Computed values

r²SCAN+D4 predicts that I substituting for Se (next to 4 Mg) in tetragonal HgMg2Se5Zn2 in #119 (1-in-25 replacement) (remark: doubtful: it includes the strain energy of another functional's geometry) has a substitutional energy of 1.73 eV. HSE06 predicts that trigonal CdHgTe2 in #156 has a calculated maximum gap around the Fermi energy of 0.554 eV and a calculated occupied-unoccupied gap of 0.554 eV. LDA gives a (010)-oriented surface of MnP-type IrSi in #62 (slab thickness = 9.7 Å) a calculated band-gap energy of 0.00 eV. MACE-MPA-0 (machine-learned potential) predicts that rhombohedral In6Sn7 in #166 (remark: without LO-TO splitting) has a highest optical phonon frequency at Γ of 133 cm^-1. rVV10 predicts that TiSn3SAsSe6 in Cm (close pair) has a mean density of states in a window of roughly ±0.4 eV centred on EF of 0.305 states/eV per atom. r2SCAN predicts that a neutral Ga vacancy (next to 2 N) in Ga4NAs3 in Amm2 (32-atom cell, from the pure elements) has an E_form of 1.78 eV. r2SCAN gives hexagonal PtSiZr in #186 a lattice parameter a of 4.219 Å and a c of 6.691 Å. HSEsol predicts that a (110)-oriented surface of tetragonal Ir8Mg in #139 (slab thickness = 11.5 Å) has a calculated band-gap energy of 0.00 eV. r2SCAN predicts that a neutral Rh-on-Cr antisite in CrRh2Co in I4/mmm (32-atom cell, from the pure elements) has an E_form of -0.43 eV. r2SCAN gives Cr substituting for Ti in rhombohedral BaO3Ti (x_Cr = 7.14%) a lattice parameter a of 5.672 Å, a c of 6.980 Å, a doped-site bond distance d_avg, averaged over the 6 nearest neighbours of 1.983 Å and a relative change in volume per atom of -0.502 %. PBEsol predicts that Br substituting for S (next to 1 Ag, 1 In and 2 Sb) in orthorhombic AgInS4Sb in #74 (1-in-16 replacement) has a substitutional energy of -0.63 eV. HSE06 gives As substituting for O (next to 1 V) in cubic O7V2Zr in #205 (1-in-28 replacement) a lattice parameter a of 8.934 Å, an average nearest-neighbor distance at the doped site of 2.293 Å and a relative change in volume per atom of 1.524 %. DD-RSH-CAM predicts that the neutral I vacancy in rhombohedral Cl6CsI in #166 (supercell of 32 atoms) (remark: doubtful: the cell's symmetry or starting geometry may have kept it from a lower structure) has a calculated maximum gap around the Fermi energy of 1.677 eV, a calculated occupied-unoccupied gap of 1.677 eV, a net magnetic moment of the simulation cell (spin only) of 5 μB and a largest local spin magnetic moment μ_spin of 0.676 μB. PBEsol predicts that rhombohedral BaCu2In in #166 has a lowest optical phonon frequency at Γ (imaginary shown as negative) of 56.04 cm^-1. PBEsol gives the neutral Ti vacancy (next to 12 Fe and 4 Ti) in trigonal Fe8PtTi3 in #156 (supercell of 36 atoms) (remark: doubtful) a mean density of states in a window of roughly ±0.4 eV centred on EF of 1.167 states/eV per atom, a spin polarisation near the Fermi level of -7.13 %, a net magnetic moment of the simulation cell (spin only) of 26.5 μB and a largest local spin magnetic moment μ_spin of 1.505 μB. PBEsol gives tetragonal GeMgN2 in #122 (remark: without LO-TO splitting) a highest optical phonon frequency at Γ of 737 cm^-1. optB88-vdW predicts that Co substituting for Cu in rhombohedral Ca2CuPt3 in #166 (1-in-4 replacement) has a mean density of states in a window of roughly ±0.4 eV centred on EF of 0.563 states/eV per atom, a spin polarisation near the Fermi level of -14.01 %, a net magnetic moment of the simulation cell (spin only) of 2.102 μB and a largest local spin magnetic moment μ_spin of 1.499 μB. PBEsol+DMFT gives hexagonal CoIr2Sc3Sn3 in #189 a max. long-lived d moment (PM state) of 0.324 μB and a maximum instantaneous local moment of a d shell of 1.374 μB. Measurements on Gd2O3 (C2/m) find an optical gap of 5.1 eV (roughly, at an unstated temperature, by electron energy-loss spectroscopy, on a thinned polycrystal). HSE06 predicts that Ba substituting for Gd (site 2 of 3) in monoclinic Gd2O3 in C2/m (1 in 12) has a calculated maximum gap around the Fermi energy of 3.200 eV, a calculated occupied-unoccupied gap of 1.824 eV, a net magnetic moment of the simulation cell (spin only) of 76 μB and a largest local spin magnetic moment μ_spin of 6.936 μB. rev-vdW-DF2 gives a (110)-oriented surface of cubic GaRhRuZr in #216 (slab thickness = 6.6 Å) a WF of 4.49 eV. r2SCAN gives cubic Al2RhRu in #225 an E_f of -1.00 eV atom⁻¹. mBEEF gives Se substituting for Br (site 1 of 3) in monoclinic Br4Mo in #12 (1-in-24 replacement) a net magnetic moment of the simulation cell (spin only) of 5 μB and a largest local spin magnetic moment μ_spin of 0.938 μB. PBEsol predicts that the neutral Rb vacancy in monoclinic AgCl7Rb2 in #12 (40-atom supercell, elemental reference states) has an E_form of 5.13 eV. LDA gives a (10-10)-oriented surface of hexagonal GeMn2 in #194 (slab thickness = 3.6 Å) a WF of 4.04 eV.